molybdenum hemicarbide (P-31m) by linear response in r2SCAN -> electron-phonon coupling constant λ (r2SCAN) 1.03; vs experimental value: Mo2C (Pbcn): electron–phonon coupling constant 0.51 (polycrystal, by McMillan's formula, inverted McMillan formula)
rocksalt scandium monoselenide (Fm-3m) by linear response in r2SCAN -> electron-phonon coupling constant λ (r2SCAN) 1.46
MgZr4N5 (I4/m) by linear response in r2SCAN -> electron-phonon coupling constant λ (r2SCAN) 0.51
Sr₂Al₇Ge (P4mm) by linear response in r2SCAN -> electron-phonon coupling constant λ (r2SCAN) 0.48
Sc4TaN5 (C2/m) by linear response in r2SCAN -> electron-phonon coupling constant λ (r2SCAN) 0.50
YPt₈P₂ (C2/m) by linear response in r2SCAN -> electron-phonon coupling constant λ (r2SCAN) 0.44
Zr2GeAs3 (P-4m2) by linear response in r2SCAN -> electron-phonon coupling constant λ (r2SCAN) 0.50
Mg₂RuSi₂ (C2/m) by linear response in r2SCAN -> electron-phonon coupling constant λ (r2SCAN) 0.37
La₄Ge₂I₃ (P-3m1) by linear response in r2SCAN -> electron-phonon coupling constant λ (r2SCAN) 0.27
Ta₄SnC₂ (Cmcm) by linear response in r2SCAN -> electron-phonon coupling constant λ (r2SCAN) 0.65
Ba₂Ni₅Si₄ (C2/m) by linear response in r2SCAN -> electron-phonon coupling constant λ (r2SCAN) 0.61
TmPt₇Sn₂ (I4/mmm) by linear response in r2SCAN -> electron-phonon coupling constant λ (r2SCAN) 0.28